First-principles data

Crystal  Space group  System  Functional  Cell volume per atom [Å³/atom]  experiment
CaIn₂O₄  Cmcm  (100) biaxial strain, ε = +1%  BLYP  14  -
AgCuCdSnSe₂S₂  P1  -  DFT (LDA)  23  -
Li₂HgI₄  P-42m  -  DFT-PBEsol  35  -
Cr₂PtAu₅  I4/mmm  -  DFT-HSE06  17  -
Li₂CdSiSe₂STe  Cm  (001) biaxial strain, ε = +0.8%  SevenNet-l3i5 (machine-learned potential)  25  -
Na3LiSr2O4  Cm  +1% biaxial strain in the (100) plane  MACE-MPA-0+D3(BJ) (machine-learned potential)  15  -
LiTiRuAs  F-43m  -  PET-OMat-S+D3(BJ) (machine-learned potential)  13  -
CO₂  C2/c  -  DFT (LDA)  12  CO2 (Pa-3): volume 14.82 Å³/atom (150 K, diffraction)
Hf₂Zr₂C  P-3m1  -  DFT (LDA)  18  -
ordered BaSn₀.₅Ge₀.₅  Amm2  -  DFT-r2SCAN  37  -
MgBeZn2S4  R3m  -  DFT-HSE06  19  -
Sc2PbTiO6  R3  -  vdW-DF3-opt1  12  -